Simulation summary

formula & space group & system & method & remark & result & measured \\
\hline
VInO4-V & - & (001) in-plane biaxial strain of +1.6% & PET-OMAD-S (machine-learned potential) & - & V/N 11.2 Å³ per atom & unstrained VInO4 (Cmcm): volume 13.53 Å³/atom (diffraction) \\
trigonal Zn3Cd2MgTe6 & P3m1, trigonal & - & SevenNet-l3i5 (machine-learned potential) & - & arithmetic mean of the Voigt and Reuss shear moduli 14.29 GPa; polycrystalline Young's modulus (Hill) 38.05 GPa; C11 56.00 GPa; C12 30.13 GPa; C13 23.79 GPa; C33 71.83 GPa & - \\
Na2UF8 & I4/mmm & +1.2% biaxial strain in the (001) plane & HSE06 & - & V/N 15.3 Å³ per atom & - \\
tetragonal Sn2Mn2Lu & I4/mmm, tetragonal & (100) in-plane biaxial strain of -1.5% & GGA-PBEsol & not the ground state & V/N 20.0 Å³ per atom & - \\
orthorhombic CdInTlGeTe4 & I222, orthorhombic & - & MS2 & doubtful: it includes the strain energy of another functional's geometry & E_form -0.18 eV per atom & - \\
tetragonal MgNb2 & I4/mmm, tetragonal & - & r²SCAN & - & Θ_D (elastic) 319.3 K & - \\
SrPb3Ti4O12 & Amm2 & - & r²SCAN & - & V/N 12.6 Å³ per atom & - \\
hexagonal Pd2S & P63/mmc, hexagonal & - & GGA-PBEsol & - & calculated energy gap 0.00 eV & - \\
CoAu2Pd & P4/mmm & - & TASK & - & density of states N(E) averaged over approximately E_F ± 0.2 eV 0.524 states/eV per atom; avg. Fermi velocity v_F 4.633 10⁵ m/s; spin polarization P close to the Fermi level -40.44 %; largest single-site spin moment (m_max) 2.164 μ_B & - \\
tetragonal ZrBaO3 & I4/mcm, tetragonal & applied [100]–[001] shear of +2.25% & r²SCAN & - & photon energy at which the absorption coefficient reaches 10 μm⁻¹ 4.584 eV; spectral reflectance at 589 nm 13.64 %; n(589 nm) 2.171; extinction coefficient at 589 nm 0.000; n(193 nm) 2.638; extinction coefficient at 193 nm 0.989 & - \\
hexagonal NbS2 & P-6m2, hexagonal & - & LDA & - & spectral reflectance at 589 nm 27.10 %; n(589 nm) 3.152; extinction coefficient at 589 nm 0.236; n(193 nm) 1.759; extinction coefficient at 193 nm 2.155 & - \\
rhombohedral Cu6SrF8 & R-3, rhombohedral & (0001) in-plane biaxial strain of +2.25% & GGA-PBEsol & doubtful & direction-averaged hole mass m_h (harmonic mean) 5.098 m_0 & - \\
tetragonal CeSF & P4/nmm, tetragonal & (001) in-plane biaxial strain of -0.75% & GGA-PBEsol & - & V/N 17.2 Å³ per atom & unstrained CeSF (P4/nmm): volume 18.45 Å³/atom (diffraction) \\
Cu2ZnGeS2Se2 & C2 & - & HSE12 & - & calculated smallest valence-to-conduction band gap at the same k-point 1.692 eV & Cu2ZnGeS2Se2 (alloy, I-4): band gap 1.69 eV (film, external quantum efficiency edge) \\
orthorhombic C6H13ClN2 & Cmc21, orthorhombic & - & r²SCAN+D3(BJ) & - & V/N 8.0 Å³ per atom & volume 8.63 Å³/atom (295 K, diffraction) \\
orthorhombic Ni2Co3Mn3 & Immm, orthorhombic & (100) in-plane biaxial strain of +3% & HSE06 & - & density of states N(E) averaged over approximately E_F ± 0.2 eV 0.467 states/eV per atom; spin polarization P close to the Fermi level -50.07 %; largest single-site spin moment (m_max) 3.600 μ_B & - \\
orthorhombic GaBN2 & Aem2, orthorhombic & external pressure of 1 GPa & rev-vdW-DF2 & - & V/N 10.6 Å³ per atom & - \\
hexagonal AlVO3 & P63/mmc, hexagonal & collinear uudd ordering & HSE06 & - & largest single-site spin moment (m_max) 1.872 μ_B; relative energy (FM start = 0) 0.015 meV per V atom & - \\
rhombohedral Ga4HgAs4S & R3m, rhombohedral & (10-10) in-plane biaxial strain of -1.2% & GGA-PBEsol & doubtful: the gap is so narrow that the bands may be inverted & m_e* 0.03 m_0 & - \\
double perovskite RuLuBa2O6 & - & starting from the Fm-3m structure & r²SCAN & - & largest single-site spin moment (m_max) 2.037 μ_B & ordered moment 2.43 μB (for Ru, with the magnetic form factor of Zr⁺, at 5 K, by neutron diffraction, on a powder) \\
rhombohedral Cu6Ni & R-3, rhombohedral & - & PBEsol+SOC & - & density of states N(E) averaged over approximately E_F ± 0.2 eV 0.381 states/eV per atom & - \\
TaCrAl6 & P4/mmm & - & PBEsol+DMFT & - & maximum long-time d-shell magnetic moment in the paramagnetic phase 1.447 μ_B; maximum instantaneous local moment of a d shell 2.327 μ_B & - \\
tetragonal Bi2GdO4Cl & P4/mmm, tetragonal & (001) in-plane biaxial strain of -2% & HSE06 & without LO-TO splitting & top zone-centre optical mode 570 cm^-1 & - \\
monoclinic Co4Ru4Si3Ge & Pm, monoclinic & - & PET-OMat-S (machine-learned potential) & without LO-TO splitting & top zone-centre optical mode 385 cm^-1 & - \\
rhombohedral C4Cl3CoO4Ge & R3, rhombohedral & - & r²SCAN+D3(BJ) & - & m_e* 2.59 m_0 & - \\
orthorhombic CuMoTi6 & Pmmm, orthorhombic & - & MACE-MPA-0 (machine-learned potential) & without LO-TO splitting & top zone-centre optical mode 235 cm^-1 & - \\
Co2Ni2PtAl5 & P2/m & - & SG4 & - & V/N 12.1 Å³ per atom & - \\
orthorhombic AlAuSr2 & Amm2, orthorhombic & - & MACE-MPA-0 (machine-learned potential) & - & min. optical phonon freq. at Γ (imag. as negative) 54.35 cm^-1 & - \\
tetragonal P & P42/mnm, tetragonal & - & r²SCAN+D3(BJ) & - & theoretical density 2.816 g/cm3; average nearest-neighbour interatomic distance 2.048 Å; cell parameter a 3.511 Å; average distance from the P site to its first coordination shell 2.048 Å & P (phase not stated): density 1.82 g/cm³ (300 K) \\
tetragonal Al4AgCuNi6 & I4/mmm, tetragonal & - & PET-OMat-S (machine-learned potential) & - & arithmetic mean of the Voigt and Reuss shear moduli 41.98 GPa; polycrystalline Young's modulus (Hill) 115.3 GPa; C11 256.3 GPa; C12 54.34 GPa; C13 148.2 GPa; C33 157.0 GPa & - \\
tetragonal In3Pu & P4/mmm, tetragonal & (001) in-plane biaxial strain of +2.4%, no out-of-plane cell relaxation & GGA-PBEsol & not the ground state & density of states N(E) averaged over approximately E_F ± 0.4 eV 2.094 states/eV per atom; ⟨σ_∥⟩ (tension positive) 3.103 GPa & - \\
monoclinic HgLi2SiS3Se & Cm, monoclinic & - & MACE-MPA-0 (machine-learned potential) & - & K_0 36 GPa & - \\